* tetragonal yttrium nickel borocarbide (YNi2B2C) in I4/mmm: DFT-PBEsol a-axis lattice constant 3.506 angstrom, c 10.31 angstrom, volumetric mass density 6.290 g/cm^3, average distance from each atom to its closest neighbor 1.847 angstrom [measured: a = 3.533 Å (diffraction)]
* B2 GaRu: DFT-r2SCAN DOS within ~0.2 eV of EF 0.850 states/eV per atom, average Fermi velocity 4.972 10⁵ m/s
* rhombohedral NaNCO in R3m, +1.2% biaxial strain parallel to (0001): DFT (LDA) strain energy 0.516 meV atom⁻¹, ⟨σ∥⟩ (tension positive) 0.557 GPa
* cubic Ba3Li in Fm-3m: DFT-PBEsol transverse sound velocity vt of the polycrystalline aggregate 0.987 km/s, elastic Debye temperature θD 89.72 K
* gallium(III) arsenide (GaAs), under 3 GPa pressure: DFT-PBEsol (remark: without LO-TO splitting) highest optical phonon frequency at Γ 281 1/cm [measured: GaAs (F-43m) at ambient pressure: highest zone-centre phonon = 269.1 cm⁻¹ (polycrystal, 295 K, micro-Raman)]
* cubic TiPdGe in F-43m, under 20 GPa pressure: DFT-PBEsol softest optical mode frequency at q = 0 (negative if unstable) 252.1 1/cm, directionally averaged lattice thermal conductivity κL at room temperature 42.50 W/m-K, mean κ_lat of the monoisotopic crystal at room temperature 45.46 W/m-K
* ScAl2N3 in P3m1: PBE+D2 effective mass of electrons 1.09 m_e
* NiCuAl2 in P4/mmm: DFT-PBE (remark: without LO-TO splitting) highest optical phonon frequency at Γ 334 1/cm
* tetragonal B2NP in P-4m2, +4.5% [001] uniaxial strain: DFT-r2SCAN average volume per atom 9.0 Å^3/atom
* tetragonal Zn2SeO in P-4m2: DFT (LDA) (remark: doubtful: the cell and its end members may not have kept one structure) formation energy referenced to the F-43m phases of ZnSe and ZnO 168.0 meV atom⁻¹
* stishovite (SiO2) in P42/mnm, +2% uniaxial strain along [100], other dimensions held: B3LYP theoretical E_gap 7.68 eV [measured: unstrained SiO2 (P42/mnm): optical gap = 8.75 eV (single crystal, 290 K, optical absorption threshold)]
* gray antimony (Sb), under 1 GPa pressure: DFT-PBEsol elastic stiffness coefficient c44 46.44 GPa, ν (Hill average) 0.250, vL (polycrystal) 3.615 km/s, transverse sound velocity vt of the polycrystalline aggregate 2.087 km/s, elastic Debye temperature θD 224.1 K [measured: Sb (R-3m) at ambient pressure: C44 = 39.3 GPa (single crystal, 295 K), longitudinal speed of sound = 3.14 km/s (298 K), transverse speed of sound = 1800 m/s (295 K); Sb (rhombohedral, R-3m) at ambient pressure: Poisson's ratio = 0.33 (polycrystal, derived from measured elastic moduli), Debye temperature = 211 K (0 K)]
* orthorhombic GeSiO4 in Cmmm: DFT-PBEsol direction-averaged hole mass mh (harmonic mean) 1.266 m_e, polycrystalline shear modulus in the Voigt-Reuss-Hill approximation 168.7 GPa, VRH-averaged elastic modulus E 417.0 GPa, ν (Hill average) 0.236, vL (polycrystal) 9.582 km/s, transverse sound velocity vt of the polycrystalline aggregate 5.635 km/s
* MnP-type nickel monosilicide: DFT-PBE DOS within ~0.2 eV of EF 0.259 states/eV per atom
* hexagonal LaGa2 in P6/mmm: DFT-r2SCAN DOS within ~0.2 eV of EF 0.461 states/eV per atom, average Fermi velocity 5.151 10⁵ m/s, direction-averaged Drude plasma frequency 3.842 eV, intraband plasma frequency ωp (E ∥ ab) 4.082 eV, unscreened plasma frequency along c 3.311 eV, (ρλ)_avg over directions 18.77 10⁻¹⁶ Ω m²
* 2H-SnS2 in P-3m1: MACE-MPA-0+D3(BJ) (machine-learned potential) average volume per atom 22.2 Å^3/atom